| Formula | Space group | System | Theory | Remark | Result | experiment |
|---|---|---|---|---|---|---|
| Cr3Si-type Mo3Pt | - | - | DFT (PBEsol) | - | bulk elastic modulus 292 GPa | - |
| GeO2 (germania) | Pna21, No. 33 | - | HSE06+BSE | - | binding energy of the lowest Q = 0 exciton 1.039 eV; optical gap (lowest bright exciton) 4.883 eV; BSE refractive index at 589 nm 1.759 | GeO2 (amorphous): refractive index = 1.607 (at 589 nm) |
| YSc3In2N6 | P3m1, No. 156 | (10-10) in-plane biaxial strain of +4.5%, no out-of-plane cell relaxation | DFT (PBEsol) | without LO-TO splitting | maximum zone-center phonon frequency (no LO-TO splitting) 557 1/cm | - |
| AsSb3Se3Te3 | Pm, No. 6 | - | DFT (LDA) | without LO-TO splitting | maximum zone-center phonon frequency (no LO-TO splitting) 197 1/cm | - |
| ordered Zr0.5Hf0.5Zn2 | F-43m, No. 216 | lattice fixed to that of ZrTiZn4 | DFT (r2SCAN) | without LO-TO splitting | maximum zone-center phonon frequency (no LO-TO splitting) 293 1/cm | - |
| In4BiSb3S12 | Pm, No. 6 | - | DFT (r2SCAN) | - | mean nearest-neighbour (NN) distance of antimony for a coordination number of 3 2.551 Å; mean nearest-neighbour (NN) distance of bismuth for a coordination number of 3 2.640 Å | - |
| L12 PtNi3 | - | biaxially strained by +1% in the (001) plane | PBEsol+DMFT | - | largest lasting magnetic moment of any d shell in the paramagnetic regime 0.344 μ_B; largest unscreened (instantaneous) d-shell local moment 1.058 μ_B; quasiparticle mass renormalisation 2.040 | - |
| R-niobium(V) oxide | - | uniaxial strain ∥ [010]: +2%, transverse dimensions constant | G0W0+BSE | - | binding energy of the lowest Q = 0 exciton 1.031 eV; BSE refractive index at 589 nm 2.267 | unstrained Nb2O5 (B, C2/c): refractive index = 2.64 (at 632.8 nm) |
| BaNb2O6 (barium metaniobate) | Pbam, No. 55 | - | DFT (r2SCAN) | - | CBM effective mass 1.01 m0 | - |
| SnCdS2 | P3m1, No. 156 | - | PET-MAD-S 1.6 (machine-learned potential) | - | minimum optical phonon frequency ω_min at the Γ point (imaginary modes negative) 41.77 1/cm | - |
| Ba2NbSnO6 | P4/mmm, No. 123 | - | hybrid DFT (HSE06) | without LO-TO splitting | maximum zone-center phonon frequency (no LO-TO splitting) 601 1/cm | - |
| Cd2HgZnTeSe2S | Pm | - | hybrid DFT (HSE06) | - | volume 28.0 Å³/atom | - |
| KNCO | R3m, No. 160 | - | PBE0 | - | calculated E_g^dir 6.769 eV | - |
| BaAs3 | C2/m, No. 12 | biaxially strained by +1.6% in the (001) plane | DFT (r2SCAN) | - | cell parameter a 10.39 Å; cell parameter along the b axis 7.964 Å; c lattice constant 6.043 Å; ρ_calc 5.258 g/cm^3; mean NN distance 2.671 Å; shortest Ba nearest-neighbour distance 3.302 Å | BaAs3 (C2/m): a = 10.162 Å (quoted crystal data, on the paper's own axes) |
| SiGeS4 | I41/a | - | HISS+SOC | - | calculated E_gap 2.74 eV | - |
| Ge2Si | P-3m1, No. 164 | (0001) in-plane biaxial strain of +1.5%, no out-of-plane cell relaxation | hybrid DFT (HSE06) | - | calculated E_gap 0.94 eV | - |
| Sr2GeO4 (strontium orthogermanate) | I4/mmm, No. 139 | biaxially strained by +2% in the (001) plane | DFT (r2SCAN) | - | static dielectric constant ε_0 21.2 | - |
| Ti2GaC | R3m | - | hybrid DFT (HSE06) | without LO-TO splitting | maximum zone-center phonon frequency (no LO-TO splitting) 673 1/cm | - |
| Ba2CoSn | R3m, No. 160 | - | BEEF-vdW | - | net spin moment 0.16 μ_B/atom | - |
| CaCd3Ru2Zn6 | R3m | - | vdW-DF-cx | doubtful: it includes the strain energy of another functional's geometry | E_form -0.11 eV/atom | - |
| NbAuAl | P63/mmc | - | SevenNet-l3i5 (machine-learned potential) | - | volume 16.9 Å³/atom | - |
| BaTaNbO6 | Cm, No. 8 | - | r2SCAN+D3(BJ) | - | average high-frequency dielectric constant 3.781; static refractive index n(0) averaged over directions 1.944 | - |
| Fr2NaTlF6 | Fm-3m, No. 225 | - | PET-MAD-S 1.6 (machine-learned potential) | without LO-TO splitting | maximum zone-center phonon frequency (no LO-TO splitting) 438 1/cm | - |
| Ga3AlNAs3 | Pmm2, No. 25 | - | DFT (r2SCAN) | - | cell parameter a 3.778 Å; cell parameter along the b axis 3.840 Å; c lattice constant 10.54 Å; ρ_calc 5.157 g/cm^3; mean NN distance 2.276 Å | - |